Simulation summary

Formula; Symmetry; System; Method; Remark; Result; measured
(3 1 -1)-oriented GaSb15Br48 surface; Cm; -; r2SCAN+rVV10; -; surface energy per unit area 0.16 J/m^2; -
AgCrP2S6; C2/c; -; r2SCAN+rVV10; -; enthalpy of formation -0.49 eV per atom; -
Hf6Al2N (hafnium aluminum nitride); Fm-3m; dilute Sn dopant; DFT-r2SCAN; -; "ΔH_sol(Sn) -1.19 eV; Sn dissolution enthalpy under solute-saturated conditions 0.04 eV; ΔV per Sn atom 3.5 Å³"; -
GeTe; Cmc21; -; r2SCAN+rVV10; -; volume 26.7 Å³ per atom; GeTe (Fm-3m): volume 27.16 Å³/atom (diffraction)
SrCa2O3 (strontium calcium oxide); P-3m1; neutral O vacancy (VO), O-rich; DFT-r2SCAN; -; E_form 7.16 eV; -
MgHgZn2S4 (magnesium mercury zinc sulfide); I-42m; -; DFT-HSE06; -; calculated direct band gap 2.73 eV; -
MgGeAs2; I-42d; -; DFT-HSE06; -; calculated energy gap 1.41 eV; -
(0001)-oriented Ti4CN3 surface; R-3m; -; RPA, on RPBE's structures; -; RPA adsorption energy of CO -1.96 eV; -
Er4CuS3 (erbium copper sulfide); Pm-3m; neutral Cu vacancy (VCu); DFT-r2SCAN; 4f moments left out; change in net spin moment caused by a single vacancy 0.00 μ_B; -
Re5Co2 intermetallic; R-3m; -; DFT-r2SCAN; -; volume 13.9 Å³ per atom; -
Ni3Se8 (nickel selenide); R-3; -; DFT-r2SCAN; the magnetic order is undecided; "largest atomic magnetic moment 1.01 μ_B; Js 0.05 T; absolute DOS spin polarization at EF 40 %; lowest energy among non-FM spin configurations, referenced to FM -45 meV per magnetic atom"; -
W3Cr intermetallic; Fm-3m; -; DFT-r2SCAN; -; enthalpy of formation 0.12 eV per atom; -
Mg2ZnO3 (magnesium zinc oxide); Immm; -; a search for surface states (r2SCAN); may differ on a face or cut of like energy; "calculated energy range of the band gap covered by surface states 0.53 eV; calculated band gap narrowing due to occupied surface states 0.06 eV; calculated intrusion of empty surface bands into the bulk gap 0.48 eV"; -
kesterite Cu2ZnSnS4; -; -; HSE06+D3; -; enthalpy of formation -0.58 eV per atom; formation enthalpy -467.6 kJ/mol
Ag2HgGeTe4; I-42m; (105) surface; r2SCAN+rVV10; perhaps lowered by a distortion; surface energy per unit area 0.40 J/m^2; -
ZrNiGe2 (zirconium nickel germanide); P4/nmm; (1 0 2) slab, spin polarization neglected; DFT-PBEsol; -; surface energy per unit area 1.67 J/m^2; -
Sc2SiTe; P6_3/mmc; -; DFT-r2SCAN; -; "ρ 4.40 g/cm3; energy above the convex hull of competing phases 26 meV per atom; cohesive energy 4.84 eV per atom; D(EF) 0.17 per eV per atom"; -
ZnFeRhO4 (zinc iron rhodium oxide); Imma; -; DFT-HSE06; -; net magnetic moment μ 0.00 μB/atom; -
(1 1 0)-oriented zinc-blende GaN surface; F-43m; -; RPBE; -; carbon adsorption energy calculated with the RPBE functional 3.78 eV; -
Rb2TeCl4; I4/mmm; -; r2SCAN+rVV10; -; enthalpy of formation -1.60 eV per atom; -
LaPdBi intermetallic; F-43m; (3 1 0) slab; DFT-r2SCAN; -; surface energy per unit area 0.94 J/m^2; -
TiVAl2; P4/mmm; -; DFT-r2SCAN; -; bulk elastic modulus 114 GPa; -
Zr2TiN (zirconium titanium nitride); Immm; dilute Ir dopant; DFT-r2SCAN; -; "ΔH_sol(Ir) 0.58 eV; Ir dissolution enthalpy under solute-saturated conditions 2.98 eV; ΔV per Ir atom -4.6 Å³"; -
BaZn(CN2)2; Pbca; -; DFT-r2SCAN; -; "depth of the in-gap state of the self-trapped hole 1.14 eV; self-trapping energy for holes 0.437 eV"; -